r2SCAN+U predicts that CaFeO(AsO$_{4}$) (space group C2/c, No. 15) has a largest atom-resolved magnetic moment of 3.83 μB, a magnetisation μ$_{0M}$ of 0.00 T and a magnetic energy difference ΔE = E$_{other}$ − E$_{FM}$ (lowest-energy other order) of -140 meV per magnetic atom.
hybrid DFT (HSE06) gives BaMgMo$_{2}$O$_{8}$ (space group C2/c, No. 15) a computed E$_{gap}$ of 5.81 eV.
DFT (r2SCAN) gives ordered ZnTe$_{0.2}$Se$_{0.8}$ (space group I-4m2, No. 119) a magnetic moment per atom of 0.00 μB/atom.
r2SCAN+U gives Mg$_{3}$V$_{2}$O$_{5}$ (space group R3m, No. 160) a density ρ of 4.40 g/cm^3.
DFT-PBE predicts that potassium hexafluorobismuthate (space group Fm-3m, No. 225) has a magnetic moment per atom of 0.00 μB/atom.
DFT (r2SCAN) predicts that BaCdTl (space group P-62m, No. 189) has a magnetic moment per atom of 0.00 μB/atom.
Measurements on Ag2BaSnS4 (I222) find a volume of 24.78 Å³/atom (diffraction). r2SCAN+rVV10 predicts that Ag$_{2}$BaSnS$_{4}$ (space group I222, No. 23) has a mean atomic volume of 24.7 Å³ per atom.
r2SCAN+rVV10 predicts that Sn$_{5}$Ge$_{2}$As$_{2}$Te$_{10}$ (space group R-3m, No. 166) has a mean atomic volume of 29.4 Å³ per atom.
DFT (r2SCAN) predicts that Ba$_{2}$ZnAs$_{2}$ (space group Ibam, No. 72) has a density ρ of 5.29 g/cm^3, an energy above the lowest-energy combination of other phases of -64 meV/atom and an E$_{coh}$ of 3.42 eV per atom.
r2SCAN+rVV10 gives MgAu$_{6}$Sb (space group P4/mmm, No. 123) a mean atomic volume of 18.1 Å³ per atom.
DFT (r2SCAN) gives Sr$_{2}$MgPoO$_{6}$ (space group P2$_{1}$/c, No. 14) a density ρ of 6.28 g/cm^3, an energy above the lowest-energy combination of other phases of -36 meV/atom and an E$_{coh}$ of 4.75 eV per atom.
r2SCAN+rVV10 gives LiO2 (space group P21212) (no spin) an E$_{form}$ of -1.01 eV per atom.
DFT (r2SCAN) gives LiMg$_{4}$HgTl$_{4}$ (space group P6$_{3}$/mmc, No. 194) an E$_{form}$ of -0.10 eV per atom.
DFT (r2SCAN) gives potassium magnesium chloride (space group Pm-3m, No. 221) a mean atomic volume of 24.6 Å³ per atom.
DFT-PBE gives Pt3Al2 (space group C2/m) a magnetic moment per atom of 0.00 μB/atom.
DFT (r2SCAN) gives CsNp2O7 (space group P4mm) an E$_{form}$ of -2.70 eV per atom.
DFT (r2SCAN) gives HfZrN$_{3}$ (space group Pbam, No. 55) a magnetic moment per atom of 0.00 μB/atom.
rev-vdW-DF2 predicts that PbLuAgS$_{3}$ (space group Cmcm, No. 63) has a density ρ of 7.39 g/cm^3.
DFT (r2SCAN) predicts that BiCuF$_{6}$ (space group P2$_{1}$/c, No. 14) has a magnetic moment per atom of 0.00 μB/atom.
r2SCAN+rVV10 predicts that Cs$_{2}$PbHgTe$_{4}$ (space group I-42m, No. 121) has a density ρ of 6.28 g/cm^3, an energy above the lowest-energy combination of other phases of 82 meV/atom and an E$_{coh}$ of 2.58 eV per atom.
r2SCAN+U gives Ca2FeO4 (space group P21/c) (remark: the magnetic order is undecided) a largest atom-resolved magnetic moment of 3.37 μB, a magnetisation μ$_{0M}$ of 0.56 T and a magnetic energy difference ΔE = E$_{other}$ − E$_{FM}$ (lowest-energy other order) of 0.0 meV per magnetic atom.
In the lab, CdAs2 (I4122) shows a band gap of 1.0 eV (298 K). hybrid DFT (HSE06) gives cadmium diarsenide (space group I4$_{1}$22, No. 98) a computed E$_{gap}$ of 0.92 eV.
DD-r2SCANH with spin-orbit coupling predicts that Li$_{6}$SrON$_{2}$ (space group R3m, No. 160) has a computed E$_{gap}$ of 3.54 eV.
r2SCAN+rVV10 predicts that WICl (space group P-1, No. 2) has a mean atomic volume of 27.6 Å³ per atom.
DFT (r2SCAN) predicts that ScMn2B2 (space group I4/mmm) (no spin) has a mean atomic volume of 10.3 Å³ per atom.
DFT-PBE predicts that NaFe$_{3}$O$_{5}$ (space group P2$_{1}$, No. 4) has an E$_{form}$ of -1.39 eV per atom.
Experimentally, Fe3(PO4)2 (P21/c) has a density of 3.94 g/cm³ (sarcopside, calculated from X-ray cell). hybrid DFT (HSE06) gives ferrous phosphate (space group P2$_{1}$/c, No. 14) a computed direct band gap of 3.74 eV and a density ρ of 3.50 g/cm^3.
DFT (r2SCAN) gives CaRh (space group Pm-3m, No. 221) a magnetic moment per atom of 0.00 μB/atom.
DFT (r2SCAN) gives AgLaSe (space group P4/nmm, No. 129) a mean atomic volume of 26.2 Å³ per atom.
hybrid DFT (HSE06) predicts that KMgAlF6 (space group Imma) has a computed direct band gap of 8.94 eV.
DFT (r2SCAN) gives La2Ir5B2 (space group R-3m) a bulk elastic modulus of 208 GPa.
DFT (r2SCAN) predicts that 9R-barium germanate has an E$_{form}$ of -2.41 eV per atom.